PBEsol gives AlTaC2 (R-3m) (remark: without LO-TO splitting) a highest phonon wavenumber at q = 0 (without LO–TO splitting) of 745 cm⁻¹.
PET-OMat-S (machine-learned potential) predicts that RhIr3 (P-6m2) (remark: without LO-TO splitting) has a highest phonon wavenumber at q = 0 (without LO–TO splitting) of 214 cm⁻¹.
Measurements on unstrained ZrC (Fm-3m) find a zone-centre TO phonon of 13 THz (zone-centre optical mode, TO and LO not distinguished). PET-OMAD-S (machine-learned potential) gives rock salt zirconium carbide (+3% equibiaxial strain in (001)) (remark: without LO-TO splitting) a highest phonon wavenumber at q = 0 (without LO–TO splitting) of 453 cm⁻¹.
PBE predicts that Al2AsSb (P-4m2) (-2% biaxial strain in the (001) plane) (remark: without LO-TO splitting) has a highest phonon wavenumber at q = 0 (without LO–TO splitting) of 363 cm⁻¹.
rev-vdW-DF2 predicts that B2PSb (R3m) (+3% biaxial strain in the (0001) plane, other dimensions held) (remark: without LO-TO splitting) has a highest phonon wavenumber at q = 0 (without LO–TO splitting) of 718 cm⁻¹.
PBEsol gives L12 Pt3Sc (remark: without LO-TO splitting) a highest phonon wavenumber at q = 0 (without LO–TO splitting) of 236 cm⁻¹.
r2SCAN predicts that rock-salt ScS (Fm-3m) (+3% biaxial strain in the (111) plane) (remark: without LO-TO splitting) has a highest phonon wavenumber at q = 0 (without LO–TO splitting) of 298 cm⁻¹.
PET-OMat-S (machine-learned potential) predicts that Ti2ZrNbN4 (P4/mmm) (remark: without LO-TO splitting) has a highest phonon wavenumber at q = 0 (without LO–TO splitting) of 590 cm⁻¹.
PBEsol gives NbHfB2 (R-3m) (cell parameters taken from HfNbC2) (remark: without LO-TO splitting) a highest phonon wavenumber at q = 0 (without LO–TO splitting) of 684 cm⁻¹.
In experiments on CdO (rocksalt, Fm-3m) at ambient pressure, the highest zone-centre phonon is 262 cm⁻¹ (infrared measurements). PBEsol gives rock salt cadmium oxide (at 4 GPa) (remark: without LO-TO splitting) a highest phonon wavenumber at q = 0 (without LO–TO splitting) of 282 cm⁻¹.
PET-OMAD-S (machine-learned potential) gives ZrBeSi (P6_3/mmc) (remark: without LO-TO splitting) a highest phonon wavenumber at q = 0 (without LO–TO splitting) of 675 cm⁻¹.
PBEsol predicts that half-Heusler HfNiSn (F-43m) (+2.4% biaxial strain in the (001) plane) (remark: without LO-TO splitting) has a highest phonon wavenumber at q = 0 (without LO–TO splitting) of 217 cm⁻¹.
When unstrained InP (zinc blende, F-43m) is measured, the highest zone-centre phonon is 302 cm⁻¹ (confocal micro-Raman). LDA predicts that zinc blende indium phosphide ([111] axis strained uniaxially by -2%) (remark: without LO-TO splitting) has a highest phonon wavenumber at q = 0 (without LO–TO splitting) of 316 cm⁻¹.
PBEsol predicts that MoTa2N3 (P-62m) (remark: without LO-TO splitting) has a highest phonon wavenumber at q = 0 (without LO–TO splitting) of 700 cm⁻¹.
Experiment gives ZnS (F-43m) a highest zone-centre phonon of 277 cm⁻¹ (Raman scattering at room temperature). PBEsol predicts that zinc blende ZnS (remark: without LO-TO splitting) has a highest phonon wavenumber at q = 0 (without LO–TO splitting) of 281 cm⁻¹.
PBEsol gives antifluorite rubidium telluride (Fm-3m) (remark: without LO-TO splitting) a highest phonon wavenumber at q = 0 (without LO–TO splitting) of 83 cm⁻¹.
PBEsol gives ZnCa2N2 (I4/mmm) (+1.6% equibiaxial strain in (001)) (remark: without LO-TO splitting) a highest phonon wavenumber at q = 0 (without LO–TO splitting) of 686 cm⁻¹.
Measurements on LiCl (Fm-3m) find a highest zone-centre phonon of 201 cm⁻¹ (film, far-infrared transmission). PET-OMAD-S (machine-learned potential) predicts that rock salt lithium chloride (at 5 GPa) (remark: without LO-TO splitting) has a highest phonon wavenumber at q = 0 (without LO–TO splitting) of 273 cm⁻¹.
PET-OMAD-S (machine-learned potential) predicts that AuCaSb (F-43m) (remark: without LO-TO splitting) has a highest phonon wavenumber at q = 0 (without LO–TO splitting) of 201 cm⁻¹.
Experiment gives unstrained CdF2 (Fm-3m) a highest zone-centre phonon of 315 cm⁻¹ (300 K, Raman scattering). PET-OMat-S (machine-learned potential) gives fluorite CdF2 (Fm-3m) (on the lattice of CaF2) (remark: without LO-TO splitting) a highest phonon wavenumber at q = 0 (without LO–TO splitting) of 278 cm⁻¹.
In experiments on Mg2Sn (Fm-3m), the highest zone-centre phonon is 221 cm⁻¹ (antifluorite, ceramic, 300 K, Raman spectroscopy). PBEsol gives cubic magnesium stannide (remark: without LO-TO splitting) a highest phonon wavenumber at q = 0 (without LO–TO splitting) of 216 cm⁻¹.
As measured, Sn (alpha-Sn, diamond structure, Fd-3m) has a highest zone-centre phonon of 197 cm⁻¹ (film, Raman spectroscopy). PET-OMAD-S (machine-learned potential) gives gray tin (tin) (remark: without LO-TO splitting) a highest phonon wavenumber at q = 0 (without LO–TO splitting) of 184 cm⁻¹.
PBEsol gives NbZr2CN2 (I4mm) (remark: without LO-TO splitting) a highest phonon wavenumber at q = 0 (without LO–TO splitting) of 603 cm⁻¹.
PET-OMAD-S (machine-learned potential) gives BGaP2 (P-4m2) (remark: without LO-TO splitting) a highest phonon wavenumber at q = 0 (without LO–TO splitting) of 663 cm⁻¹.